orthorhombic InSe in Pnnm by HSE → calculated direct gap E_g^dir 1.86 eV, calculated electronic band gap E_g with SOC included 1.26 eV [experiment: InSe (layered): smallest direct gap = 1.42 eV (optical); InSe (phase not stated): band gap = 1.26 eV]
Be2GaPN4 in I-4 by HSE → calculated direct gap E_g^dir 5.23 eV, calculated electronic band gap E_g with SOC included 5.18 eV, mass density 4.25 g/cc, decomposition energy ΔE_d (compound minus competing phases) 25 meV atom⁻¹
orthorhombic CdZrO3 in Pnma by HSE → calculated direct gap E_g^dir 4.16 eV
NdInO3 in R3c by r²SCAN (remark: 4f levels left out) → calculated direct gap E_g^dir 3.39 eV [experiment: NdInO3 (Pnma): optical gap = 4.13 eV (powder, diffuse reflectance)]
cubic ordered MgSe0.75S0.25 in Pm-3m by HSE → calculated direct gap E_g^dir 2.82 eV, calculated electronic band gap E_g with SOC included 2.70 eV
CsAgThTe3 in Cmcm by HSE → calculated direct gap E_g^dir 1.98 eV, calculated electronic band gap E_g with SOC included 1.74 eV
BaGa2Te2Se2 in Cccm by HSE → calculated direct gap E_g^dir 1.92 eV
tetragonal Cu3Cd2In3Si4S16 in P-4 by HSE → calculated direct gap E_g^dir 2.82 eV, calculated electronic band gap E_g with SOC included 2.62 eV
Ag2Te3O8 in P21/c by HSE → calculated direct gap E_g^dir 3.21 eV, calculated electronic band gap E_g with SOC included 3.16 eV
tetragonal MgBeF4 in I4_1/a by HSE → calculated direct gap E_g^dir 10.15 eV
tetragonal BaCu4Se3 in P4/mmm by HSE → calculated direct gap E_g^dir 0.89 eV, calculated electronic band gap E_g with SOC included 0.81 eV
Li2Zn3Sn2S8 in P-4 by HSE → calculated direct gap E_g^dir 2.75 eV, calculated electronic band gap E_g with SOC included 2.72 eV
tetragonal Na2Zn7Sn2As8 in P-4m2 by HSE → calculated direct gap E_g^dir 0.47 eV
monoclinic Li4Mg2Mn2Sc3AlO12 in C2 by r2SCAN+U → calculated direct gap E_g^dir 2.59 eV
YSc5N6 in C2/m by HSE → calculated direct gap E_g^dir 1.85 eV, calculated electronic band gap E_g with SOC included 0.94 eV
cubic ScAlF6 in Fm-3m by PBE0 → calculated direct gap E_g^dir 10.00 eV, mass density 2.77 g/cc